Calculated properties

[r2SCAN] LiRh₂O₄ (#31) (remark: the magnetic order is undecided): maximum local magnetic moment = 0.26 Bohr magnetons, magnetisation μ_0M = 0.14 T, absolute spin polarisation at the Fermi level = 52 %, energy advantage of parallel spin alignment over the best alternative arrangement = 3 meV per magnetic atom
[r2SCAN] CoPt (#51): maximum local magnetic moment = 2.24 Bohr magnetons, magnetisation μ_0M = 1.12 T, absolute spin polarisation at the Fermi level = 61 %, energy advantage of parallel spin alignment over the best alternative arrangement = 64 meV per magnetic atom; vs experiment: CoPt (L1_0, P4/mmm): saturation magnetisation 1 T (298 K); CoPt (P4/mmm): ordered moment 1.7 μB (for Co, on a powder)
[r²SCAN+U+rVV10] CuO (P21/c): maximum local magnetic moment = 0.64 Bohr magnetons, magnetisation μ_0M = 0.00 T, energy advantage of parallel spin alignment over the best alternative arrangement = -51 meV per magnetic atom; vs experiment: CuO (C2/c): ordered moment 0.65 μB (for Cu)
[r2SCAN] spinel MnTi₂O₄: maximum local magnetic moment = 3.86 Bohr magnetons, magnetisation μ_0M = 0.45 T, absolute spin polarisation at the Fermi level = 93 %, energy advantage of parallel spin alignment over the best alternative arrangement = 4 meV per magnetic atom